Calculated properties

Crystal	Space group	experimental value	Method	Result
YScOsO6	P-31c	-	HSE	calculated band gap Eg 0.5 eV
U₂Na₂SiO₈F₂	I4₁/amd, No. 141	volume = 14.85 Å³/atom (diffraction)	r²SCAN	volume per atom 15 Å³/atom